C18H16Cl2 (P-1): theory against experiment

Volume
- calculated, r2SCAN+rVV10: 9.67 Å³/atom
- experiment: 10.13 Å³/atom (113 K, diffraction)